DFT results

r2SCAN+SOC predicts that IrGe (space group R-3m) has a formation energy of -0.06 eV/atom. When IrGe (Pnma) is measured, the formation enthalpy is -66.2 kJ/mol, or -0.343 eV per atom (by direct synthesis calorimetry).

optB86b-vdW gives SnMoO4 (space group I41md) (remark: not the ground state; doubtful: it includes the strain energy of another functional's geometry) a formation energy of -1.91 eV/atom.